monoclinic Ti₂ZrMoSe₈ (space group C2/m, #12), under biaxial strain of +3% in the (100) plane by PBEsol+DMFT → highest long-lived on-site d-electron moment in the paramagnetic (PM) phase 1.558 μB, maximum short-time (τ = 0) d-shell moment 2.275 μB
tetragonal UPSe (space group P4/nmm, #129) by DFT (r2SCAN) → N(E) within ~0.2 eV of E_F 0.865 states/eV per atom, spin polarization near the Fermi level 84.80 %, G_H 50.87 GPa, VRH-averaged elastic modulus E 127.5 GPa, C11 161.7 GPa, C12 51.88 GPa
orthorhombic La₂NiO₄ (space group Cmce, #64) by DFT (r2SCAN) → calculated E_gap 0.48 eV; vs experiment: band gap 4.0 eV (charge-transfer gap from optical and X-ray absorption spectra)
monoclinic V₇Mo₂ (space group C2/m, #12), under biaxial strain of +1.5% in the (100) plane by DFT (PBEsol) → volume per atom 13.7 A^3/atom
rhombohedral Pb₂Hg₃S₄Se (space group R3m, #160) by DFT (r2SCAN) → formation energy -0.29 eV/atom
NaLiGeTeO6 (space group R3), on the lattice of NaLiTiTeO6 by DFT (PBEsol) (remark: doubtful) → hole eff. mass (directional harmonic avg.) 4.440 m_0
CsBi4Te6 (space group C2/m), +1% biaxial strain in the (100) plane by HSEsol → calculated smallest valence-to-conduction band gap at the same k-point 0.800 eV, hole eff. mass (directional harmonic avg.) 0.256 m_0; vs experiment: unstrained CsBi4Te6 (C2/m): band gap 0.1 eV (powder, 295 K, infrared diffuse reflectance)
trigonal Cd₃HgSeTe₃ (space group P3m1, #156) by DFT (r2SCAN) → Debye characteristic temperature from elastic data 155.9 K
rhombohedral TaSn₂S₆ (space group R3̄, #148), using the VSn₂S₆ cell parameters by HSE06+D3(BJ) → calculated E_gap 0.00 eV
tetragonal HfAgSi₂ (space group P4/nmm, #129) by DFT (r2SCAN) → N(E) within ~0.2 eV of E_F 0.383 states/eV per atom, G_H 75.41 GPa, VRH-averaged elastic modulus E 189.3 GPa, C11 225.4 GPa, C12 114.6 GPa, C13 83.42 GPa
ScTaO4 (space group Cmmm) by SevenNet-0 (machine-learned potential) → lowest zone-centre optic mode frequency (negative when imaginary) 44.17 cm^-1
triclinic Cu₂CdGeSe₂Te₂ (space group P1, #1), P1 ordered phase, 50% dissimilar pairs by AM05 → N(E) within ~0.4 eV of E_F 0.343 states/eV per atom
double perovskite Ca₃WO₆, under biaxial strain of +0.5% in the (100) plane by DFT (PBEsol) (remark: doubtful) → hole eff. mass (directional harmonic avg.) 3.986 m_0
tetragonal CeCoSi (space group P4/nmm, #129) by DFT (PBEsol) → total magnetic moment per atom 0.40 μB per atom
WMo₂ReS₈, ultrathin sheet, -2% uniaxial strain along the shortest lattice vector by DFT (PBEsol) → work function 4.11 eV
rhombohedral CBrAs (space group R3m, #160), under biaxial strain of -0.5% in the (0001) plane by HSE06+D3 → electron band mass 1.15 m_0
Hf4CoNi3Ge4 (space group I-42m), -2% biaxial strain in the (001) plane by DFT (r2SCAN) → N(E) within ~0.4 eV of E_F 0.540 states/eV per atom, energy relative to the unstrained structure 11.57 meV/atom, ⟨σ_∥⟩ (tension positive) -6.113 GPa
tetragonal Cu₈Ge (space group I4/mmm, #139), under biaxial strain of -0.5% in the (001) plane by DFT (r2SCAN) → volume per atom 11.8 A^3/atom
rhombohedral Nb₂PtCo₃ (space group R3̄m, #166) by WC → N(E) within ~0.2 eV of E_F 1.506 states/eV per atom
trigonal Zr₂₇O₄₉ (space group P3m1, #156), under biaxial strain of +1.6% in the (112̄0) plane by DFT (PBEsol) (remark: doubtful: this method may have relaxed the cell to another structure than the given one) → N(E) within ~0.4 eV of E_F 0.185 states/eV per atom
anti-CdI2-type Ta₂C, sheared by +1.12% between the [11̄00] and [0001] axes by DFT (PBEsol) (remark: doubtful: the k-mesh, or the interpolation on it, may be too coarse) → N(E) within ~0.2 eV of E_F 0.244 states/eV per atom
orthorhombic Hf₂NbAl (space group Cmcm, #63), [001] axis strained uniaxially by -3% by DFT (r2SCAN) → lattice constant a 6.453 Å, b-axis lattice constant 9.976 Å, cell length c 4.742 Å, mass density 10.38 g/cm³, average nearest-neighbor distance ⟨d_NN⟩ 2.898 Å, shortest Hf–neighbor distance in the first coordination shell 2.887 Å
cubic CrCo₂Sn (space group Fm3̄m, #225) by DFT (PBEsol) → N(E) within ~0.2 eV of E_F 0.639 states/eV per atom, avg. Fermi velocity v_F 1.777 10⁵ m/s, spin polarization near the Fermi level 94.43 %, G_H 82.01 GPa, VRH-averaged elastic modulus E 216.5 GPa, C11 260.6 GPa
tetragonal Fe₂NiB (space group I4̄, #82), [100] axis strained uniaxially by +3% by DFT (PBEsol) → N(E) within ~0.4 eV of E_F 0.922 states/eV per atom, spin polarization near the Fermi level -17.96 %, largest local magnetic moment (spin contribution) 1.895 μB, energy relative to the unstrained structure 2.430 meV/atom, applied uniaxial stress (σ > 0 for tension) 3.173 GPa
monoclinic Sr₄CoNi₃Ga₈ (space group Cm, #8) by DFT (r2SCAN) → average first-shell bond length around the Sr site 3.399 Å
rhombohedral Cu₆Sn (space group R3̄m, #166), under biaxial strain of +0.75% in the (101̄0) plane by DFT (PBEsol) → calculated E_gap 0.00 eV
monoclinic C₂₀H₈N₂S₄ (space group P2₁, #4), external pressure of 6 GPa by rVV10 → hole eff. mass (directional harmonic avg.) 1.279 m_0
hexagonal V₂GaB (space group P6₃/mmc, #194), using the V₂GaC cell parameters by hybrid DFT (HSE06) → C33 363.7 GPa, C44 170.3 GPa, Poisson's ratio (Voigt–Reuss–Hill average) 0.249, longitudinal sound velocity v_l (polycrystalline) 7.789 km/s, isotropic aggregate V_S 4.503 km/s, Debye characteristic temperature from elastic data 657.7 K
C24H22N2O4 (space group P-1), at 1.5 GPa by PET-OMat-S+D3(BJ) (machine-learned potential) → volume per atom 8.1 A^3/atom; vs experiment: C24H22N2O4 (P-1) at ambient pressure: volume 9.49 Å³/atom (293 K, diffraction)
tetragonal Zn₃Se₂Te (space group I4̄m2, #119), [100] axis strained uniaxially by +1% by DFT (r2SCAN) → hole eff. mass (directional harmonic avg.) 0.269 m_0, median of the optical transition energies 5.463 eV, energy relative to the unstrained structure 0.597 meV/atom, applied uniaxial stress (σ > 0 for tension) 0.732 GPa
FeNi6Zn (space group P4/mmm) by WC → total magnetic moment per atom 0.68 μB per atom
L12 HfPt₃ by vdW-DF-cx → volume per atom 16.0 A^3/atom; vs experiment: HfPt3 (P63/mmc): volume 15.83 Å³/atom (diffraction)